When F4Pd (No. 109) is calculated with DFT (PBE), the volume is 13.3 Å^3/atom. In experiments on F4Pd (Fdd2), the volume is 12.57 Å³/atom (diffraction).

We ran PET-OMAD-S (machine-learned potential) on SnGeSeTe (R3m) and found that its volume is 26.3 Å^3/atom.